DFT results

## pyrite-type PtSb2 (Pa-3), -0.75% (001) biaxial strain
DFT (PBEsol) results
remark: without LO-TO splitting
highest phonon wavenumber at q = 0 (without LO–TO splitting): 197 cm⁻¹
observed: unstrained PtSb2 (Pa-3): highest zone-centre phonon 202 cm⁻¹ (single crystal, 295 K, far-infrared reflectivity)

## AgH6LiNaRh (F-43m)
vdW-DF3-opt1 results
remark: doubtful: the cell and its end members may not have kept one structure
mixing enthalpy with respect to Fm-3m Na2LiRhH6 and Fm-3m Ag2LiRhH6: -7.942 meV atom⁻¹

## zincblende BP (F-43m), uniaxial strain ∥ [001]: -3.6%
BLYP results
computed lowest direct bandgap: 3.098 eV
observed: BP (F-43m): smallest direct gap 4.25 eV (film, photo- and electroreflectance)

## Ba2NiPdO6 (P-3m1)
PBEsol+U results
cell volume per atom: 13.8 Å³ per atom

## AgAsTe2Tl2 (I-4m2)
HSE06 hybrid DFT results
density of states within about 0.2 eV of the Fermi energy: 0.034 states/eV per atom

## TiHfSi2 (Pmc21), on the lattice of TiNbSi2
DFT (PBEsol) results
density of states within about 0.2 eV of the Fermi energy: 0.244 states/eV per atom

## ScLu2AlO6 (C2/m)
DFT (PBEsol) results
transverse acoustic velocity vT in polycrystalline form: 3.034 km s⁻¹
Debye temperature from elastic constants: 455.4 K

## GaRu4Sc2Zn (P4/mmm)
DFT (PBEsol) results
incompressibility: 181 GPa

## Al2Hf3In3 (P-62m)
HSE06 hybrid DFT results
computed bandgap: 0.00 eV

## AlBN2 (Pmn21), +3% (100) biaxial strain, out-of-plane dimension fixed
DFT (PBEsol) results
total energy per atom referenced to zero strain: 29.38 meV atom⁻¹
average in-plane stress (tensile positive): 18.62 GPa

## TlInCl3 (R3)
DFT-LDA results
hole effective mass (harmonic mean over directions): 1.115 m₀

## C4GePb5 (I-4m2), +0.5% (001) biaxial strain
HSE06 hybrid DFT results
density of states within about 0.2 eV of the Fermi energy: 0.129 states/eV per atom
total energy per atom referenced to zero strain: 0.427 meV atom⁻¹
average in-plane stress (tensile positive): 0.606 GPa